Simulation summary

Within r2SCAN, EuH₂B₂O₅ [P31m] is found to have a D_calc of 5.18 g/cm3, a decomposition energy (negative if stable) of 221 meV/atom and a cohesion energy of 5.48 eV/atom. Within r2SCAN, LuYZr2N4 [P4/mmm] is found to have a shear modulus μ of 162.1 GPa and an elastic modulus of 391 GPa. Mn₁₁SiO₂₄ [P2] was studied in r²SCAN+U, where its D_calc equals 5.21 g/cm3 and its decomposition energy (negative if stable) equals 37 meV/atom. Within PBE, TiRe₂ [I4/mmm] is found to have a D_calc of 15.42 g/cm3, a decomposition energy (negative if stable) of -30 meV/atom, a cohesion energy of 7.32 eV/atom and a density of states at the Fermi level of 0.54 per eV per atom. YPt2Ge2 [Fmmm] (no spin) was studied in r2SCAN, where its heat of formation equals -0.89 eV/atom. Ba₂CrOsO₆ [P6₃mc] was studied in r2SCAN, where its volume per atom equals 13.4 A^3/atom. Within r²SCAN+U, FeOCl [Cm] (remark: the magnetic order is undecided) is found to have a magnetization M of 0.33 μB per atom. AsPH₄Cl₂ [Cm] was studied in r²SCAN+D4, where its heat of formation equals -0.30 eV/atom. Within r2SCAN, LuCoGe₂ [Cmcm] is found to have a magnetization M of 0.00 μB per atom. Within PBEsol+U+V, MgMnWBr₇ [P2/c] (element: W) is found to have a mean U_LR of 2.91 eV, a mean linear-response V (metal–ligand) of 0.06 eV and a d-orbital contribution to the valence band maximum from PBEsol+U+V of 59 %. Rb₃Mn₂F₉ [C2] was studied in r²SCAN+U+rVV10, where its D_calc equals 4.04 g/cm3 and its decomposition energy (negative if stable) equals 54 meV/atom. Within PBE, Li2CrO4 [Pmn21] is found to have a volume per atom of 13.2 A^3/atom. Experiment gives Li2CrO4 (R-3) a volume of 12.68 Å³/atom (diffraction). stannite-type CZGeSe was studied in r2SCAN, where its volume per atom equals 21.8 A^3/atom. Experimentally, it has a volume of 21.73 Å³/atom (diffraction). Within PBE, Ag₃Zr₂F₁₄ [C2/m] is found to have a heat of formation of -2.48 eV/atom. NaAuF4 [I4/mcm] was studied in DD-r²SCANH with spin-orbit coupling, where its E_g^dir − E_g (DD-r2SCANH) equals 0.00 eV. Within PBE, NbSe₂Cl₂ [P1̄] is found to have a heat of formation of -0.97 eV/atom. SrFe₂O₄·H₂O [Cm] was studied in r²SCAN+rVV10, where its magnetization M equals 0.00 μB per atom. CsPbBiF₆ [Ima2] was studied in HSE06, where its calculated energy gap equals 4.95 eV. Sr₄FeO₅ [Immm] was studied in r²SCAN+rVV10, where its heat of formation equals -2.74 eV/atom. La2CrVO6 [P21/c] was studied in r²SCAN+U, where its D_calc equals 6.61 g/cm3 and its decomposition energy (negative if stable) equals 0 meV/atom. Within PBE, Sc₆FeSb₂ [P6̄2m] is found to have a calculated energy gap of 0.00 eV. Within r2SCAN, Li2CoGe [F-43m] is found to have a D_calc of 4.70 g/cm3, a decomposition energy (negative if stable) of 117 meV/atom, a cohesion energy of 3.11 eV/atom and a density of states at the Fermi level of 0.32 per eV per atom. Cs₂LiInF₆ [P6₃mc] was studied in r2SCAN, where its D_calc equals 4.90 g/cm3, its decomposition energy (negative if stable) equals 15 meV/atom and its cohesion energy equals 4.07 eV/atom. RaPtO3 [P63mc] was studied in r²SCANh, where its calculated energy gap equals 3.34 eV.